Computed values

1. Ta$_2$Nb$_2$TiN$_5$ (#156): HSE06 calculated band gap 0.0 eV
2. ordered AlAs$_{0.4}$P$_{0.6}$ (#160), under biaxial strain of -1.5% in the (0001) plane: PBEsol energy relative to the unstrained cell 5.387 meV/atom, mean in-plane stress, positive in tension -2.741 GPa
3. Ga$_2$Au$_2$MgBa (#164): r2SCAN volume 23 Å³ per atom
4. K2Be2PAs (P-6m2): N12 formation energy -0.3 eV per atom
5. CdNiNb (#216): TM formation energy 0.3 eV per atom
6. TiNbMoPt (F-43m): BEEF-vdW density of states within about 0.2 eV of the Fermi level 1.042 states/eV per atom, mean Fermi velocity 3.086 10⁵ m/s
7. ZrGeS2Se2 (P-3m1): r²SCAN+rVV10 bulk modulus 37 GPa
8. TiCaF$_5$ (#15): HSE06 formation energy -3.9 eV per atom
9. CdFe2SiP (I4mm): MACE-MPA-0 (machine-learned potential) bulk modulus 128 GPa
10. CsInW2O8 (P-3m1), -2% biaxial strain in the (10-10) plane: WC volume 20 Å³ per atom
11. La2In2TeSe3 (Pm): PET-OMAD-S (machine-learned potential) shear modulus (Hill average) 27.61 GPa, Young's modulus (Hill average) 70.85 GPa, Poisson's ratio (Hill average) 0.283, longitudinal speed of sound in a polycrystal 3.688 km/s, transverse speed of sound in a polycrystal 2.029 km/s, elastic Debye temperature 224.4 K
12. chalcopyrite InAgSe$_2$: PET-OMAD-S (machine-learned potential) volume 27 Å³ per atom [lab value: volume = 27.27 Å³/atom (diffraction)]
13. As$_3$SbSe$_2$Te$_4$ (#160): rVV10 volume 29 Å³ per atom
14. double perovskite La$_2$MgGeO$_6$, at 5 GPa: PBEsol (remark: without LO-TO splitting) highest zone-center phonon frequency 739 cm⁻¹
15. HfMgLi$_2$Se$_4$ (#10): WC calculated smallest direct gap 0.703 eV
16. ordered Mg$_{0.5}$Cd$_{0.5}$Se (#122): MVS calculated smallest direct gap 2.865 eV
17. Hf$_5$Sc (#189): r²SCAN+SOC formation energy 0.0 eV per atom
18. GaHf$_4$P (#97): SevenNet-0 (machine-learned potential) formation energy -0.7 eV per atom
19. ZnRuTi$_2$ (#123), uniaxial strain ∥ [001]: +1%: r2SCAN lowest optical phonon at the zone centre (negative if imaginary) 154.7 cm⁻¹
20. Pb2SnSTe2 (P3m1), +1.6% biaxial strain in the (0001) plane: vdW-DF3-opt2 volume 31 Å³ per atom
21. HfSr$_2$S$_4$ (#55): PBEsol (remark: doubtful) mean electronic relative permittivity 6.268, long-wavelength refractive index (mean over directions) 2.504
22. NiPd$_2$Hf (#139): PET-OMat-S (machine-learned potential) volume 15 Å³ per atom
23. zinc-blende CdS (#216), uniaxial strain ∥ [110]: +1%: PBEsol volume 25 Å³ per atom [lab value: unstrained CdS (F-43m): volume = 24.81 Å³/atom (diffraction)]
24. Al$_2$ZnAgLa (#44): BEEF-vdW volume 21 Å³ per atom